First-principles data

tellurium-I | PBE+D3 | atomic volume 32.0 Å³ per atom [experimental value: volume 34.00 Å³/atom (diffraction)]
AlSb (aluminum antimonide) (space group F$\bar{4}$3m), after r2SCAN+rVV10 structural relaxation | evGW0 | calculated direct band gap 2.59 eV [experimental value: smallest direct gap 2.3 eV (300 K)]
fluorite-type strontium chloride | r2SCAN+D4 | frequency of the highest optical mode at Γ with LO–TO splitting 230 cm^-1 | LO phonon frequency at Γ 230 cm^-1 [experimental value: zone-centre LO phonon 228 cm⁻¹ (fluorite, F1u mode, infrared)]
CsCl-type nickel monoaluminide | DFT-r2SCAN | ΔH$_{f}$ -0.68 eV atom⁻¹ [experimental value: formation enthalpy -120 kJ/mol, or -0.61 eV/atom (B2)]